Calculated properties

Q: What does r2SCAN meta-GGA give for Cd2STe (P63mc, no. 186) (P3m1 order with 50% unlike pairs)?
A: The density is 5.297 g/cm³ and the mean distance to the nearest neighbour is 2.623 Å.

As measured, Al0.5In0.5N (alloy, wurtzite, P63mc) has an optical gap of 2.56 eV (film, sputtered on sapphire, degenerate n-type 10^20-10^21 cm-3, Burstein-Moss shifted).
Task: estimate the AM05 result for AlInN2 (Cm, no. 8) (+3.6% uniaxial strain along [010]).
Answer: calculated smallest direct gap 1.138 eV

Q: What does DFT (PBE) give for AgMo (Cmmm, no. 65) (+2% biaxial strain in the (100) plane)?
A: The density is 10.22 g/cm³, the mean distance to the nearest neighbour is 2.656 Å and the strain normal to the (100) plane is -3.212 %.

Q: What does PBE+rVV10L give for Sn3S2Se4 (P3m1, no. 156)?
A: The calculated smallest direct gap is 0.872 eV.

Task: estimate the PBE+U result for Sr2MnNbO6 (I4/mmm).
Answer: formation energy -3.0 eV per atom

Q: What does DFT (PBE) give for Sn3CuO4 (P4mm, no. 99) (at 3 GPa)?
A: The volume is 17 Å³ per atom.

Q: What does RPBE give for AlPtRhFe (Pmmm, no. 47) (at 4.5 GPa)?
A: The density of states within about 0.2 eV of the Fermi level is 0.714 states/eV per atom, the mean Fermi velocity is 3.090 10⁵ m/s, the spin polarisation near the Fermi level is -66.02 % and the largest spin moment on one atom is 2.929 μB.

Q: What does DFT (PBE) give for CuPt-ordered GaInAs2 (R3m, no. 160)?
A: The formation energy is -0.3 eV per atom.

Task: estimate the DFT (PBEsol) result for Al4GaN5 (R3m) (-0.8% biaxial strain in the (0001) plane).
Answer: volume 11 Å³ per atom

Q: What does rigid-ion Morse (force field) give for BaSrTi2O6 (Fm-3m)?
A: The volume is 12 Å³ per atom.

Experiment gives unstrained ZrO2 (monoclinic, P21/c) a smallest direct gap of 5.3 eV (electron energy loss spectroscopy).
Q: What does PBE0@PBE give for ZrO2 (Pca21) (-1.5% biaxial strain in the (001) plane, other dimensions held)?
A: The calculated smallest direct gap is 6.736 eV.

Q: What does PBE+D3(BJ) give for SnVTi2Se8 (P-3m1, no. 164) (-3.6% biaxial strain in the (0001) plane)?
A: The lattice constant a is 3.438 Å, the lattice constant c is 24.15 Å, the density is 6.026 g/cm³, the mean distance to the nearest neighbour is 2.553 Å, the shortest distance from Se to its first shell of neighbours is 2.500 Å and the longest distance from Se to its first shell of neighbours is 2.641 Å.

As measured, unstrained BN (hexagonal, P63/mmc) has a band gap of 5.8 eV (298 K).
Task: estimate the GW (G₀W₀@PBE) result for h-boron nitride (-1% biaxial strain in the (0001) plane).
Answer: calculated band gap 5.2 eV

Q: What does DFT (PBEsol) give for Hf3GeO8 (P-43m)?
A: The calculated band gap is 4.1 eV.

Task: estimate the DFT (PBEsol) result for TaZrSiGe (Pmm2, no. 25).
Answer: density of states within about 0.2 eV of the Fermi level 0.452 states/eV per atom

Measurements on AlAg2Li (Fm-3m) find a volume of 15.74 Å³/atom (diffraction).
Q: What does r2SCAN+D3(BJ) give for AlAg2Li (Fm-3m, no. 225)?
A: The volume is 15 Å³ per atom.

Q: What does rev-vdW-DF2 give for Ti2W2SeTe7 (P3m1, no. 156)?
A: The density of states within about 0.4 eV of the Fermi level is 0.434 states/eV per atom.

Task: estimate the r2SCAN meta-GGA result for KScHf2O6 (Amm2) (at 5 GPa).
Answer: lattice constant a 8.079 Å, lattice constant b 5.608 Å, lattice constant c 5.831 Å, density 6.750 g/cm³, mean distance to the nearest neighbour 2.074 Å and shortest distance from O to its first shell of neighbours 1.976 Å

Task: estimate the DFT (PBE) result for SnGe2SiO8 (Cmm2, no. 35) (-2% biaxial strain in the (001) plane).
Answer: longest distance from O to its first shell of neighbours 2.250 Å and strain normal to the (001) plane 1.350 %

Task: estimate the DFT-LDA result for Ni2Ir3Ge2Si3 (Cmmm, no. 65).
Answer: calculated band gap 0.0 eV

Task: estimate the GW (G₀W₀@PBEsol) result for SnSi5C6 (P3m1).
Answer: calculated smallest direct gap 3.248 eV

Task: estimate the DFT (PBE) result for HfZrO4 (hafnium zirconate) (P-4m2, no. 115) (+2% uniaxial strain along [001]).
Answer: lowest optical phonon at the zone centre (negative if imaginary) 40.48 cm⁻¹, mean electronic relative permittivity 5.209, long-wavelength refractive index (mean over directions) 2.282 and birefringence (extraordinary less ordinary index) -0.140

Q: What does DFT (PBEsol) give for AuCa2As (Fm-3m, no. 225) (+1.5% biaxial strain in the (110) plane)?
A: The lowest optical phonon at the zone centre (negative if imaginary) is 53.84 cm⁻¹.

Q: What does PET-OMat-S (machine-learned potential) give for ZrHf4N5 (R-3m, no. 166)?
A: The formation energy is -1.8 eV per atom.

Task: estimate the MACE-MPA-0 (machine-learned potential) result for CuAgCd (Imma, no. 74) (-2% biaxial strain in the (010) plane).
Answer: energy relative to the unstrained cell 4.213 meV/atom and mean in-plane stress, positive in tension -1.889 GPa

Task: estimate the PBE+U result for Nb2Cr2PbO9 (Cmc21, no. 36).
Answer: volume 14 Å³ per atom

Q: What does MACE-MPA-0 (machine-learned potential) give for In3Li5O4 (C2/m) (remark: without LO-TO splitting)?
A: The highest zone-center phonon frequency is 708 cm⁻¹.

Q: What does DFT (PBE) give for PbSr3F8 (Cmmm, no. 65)?
A: The mean electron effective mass is 0.98 electron masses.

Q: What does MACE-MPA-0 (machine-learned potential) give for ZrTiN2 (C2/m)?
A: The volume is 11 Å³ per atom.

As measured, Cs2LiYCl6 (Fm-3m) at ambient pressure has a volume of 28.82 Å³/atom (diffraction).
Q: What does SevenNet-l3i5 (machine-learned potential) give for Cs2LiYCl6 (caesium lithium yttrium chloride) (Fm-3m, no. 225) (at 4 GPa)?
A: The volume is 26 Å³ per atom.

Q: What does DFT (PBEsol) give for Cd2Sn2MgS5 (Imm2, no. 44) (-0.8% biaxial strain in the (010) plane)?
A: The density of states within about 0.2 eV of the Fermi level is 0.130 states/eV per atom, the energy relative to the unstrained cell is 1.523 meV/atom and the mean in-plane stress, positive in tension is -1.345 GPa.

Q: What does PET-OMat-S (machine-learned potential) give for PbSnSi14 (P-42m, no. 111) (on the lattice of SnGeSi14) (remark: without LO-TO splitting)?
A: The highest zone-center phonon frequency is 492 cm⁻¹.